Computed values

Crystal & Symmetry & System & Theory & Volume [Å³ per atom] & expt. \\
\hline
AlIn$_2$NAs$_2$ & Cm & - & DFT (PBEsol) & 21.3 & - \\
α-NaN$_3$ & - & - & HSE06 hybrid DFT & 14.9 & - \\
SnMnBr$_6$ & R$\bar{3}$ & - & HISS & 28.8 & - \\
TiV4W & F-43m & -1% biaxial strain in the (001) plane & DFT (PBEsol) & 13.9 & - \\
PdAl & P213 & - & DFT (PBEsol) & 14.3 & - \\
AlAgTa & Imma & - & HSE06 hybrid DFT & 16.3 & - \\
GaIn$_3$P$_3$As & Cm & -1.2% (001) biaxial strain & DFT (PBEsol) & 24.3 & - \\
Si$_3$Ge$_2$Sn & I$\bar{4}$m2 & uniaxially strained by -3.6% along [001] & PET-MAD-S 1.6 (machine-learned potential) & 22.9 & - \\
TiS2 & P21/c & - & HSE06 hybrid DFT & 17.7 & TiS2 (C2/m): volume 39.12 Å³/atom (diffraction) \\
Cu2ZnI4 & P-42m & - & PET-OMat-S+D3(BJ) (machine-learned potential) & 29.7 & - \\
Ba$_3$OS$_2$ & P$\bar{3}$m1 & uniaxially strained by +2.4% along [1$\bar{1}$00] & DFT-LDA & 26.9 & - \\
YGa & Cmcm & - & HSE12s & 24.2 & volume 23.79 Å³/atom (diffraction) \\
Cd2SnO4 & C2/m & - & DFT-LDA & 13.0 & Cd2SnO4 (Pbam): volume 12.51 Å³/atom (diffraction) \\
La$_2$TeH$_4$ & R$\bar{3}$m & - & AM05 & 16.1 & - \\
Ga$_3$BiSe$_6$ & Pm & - & HSE06+D3(BJ) & 24.4 & - \\
Pt$_2$SrBaGe$_6$ & Amm2 & uniaxially strained by -1.5% along [001] & SOGGA & 20.3 & - \\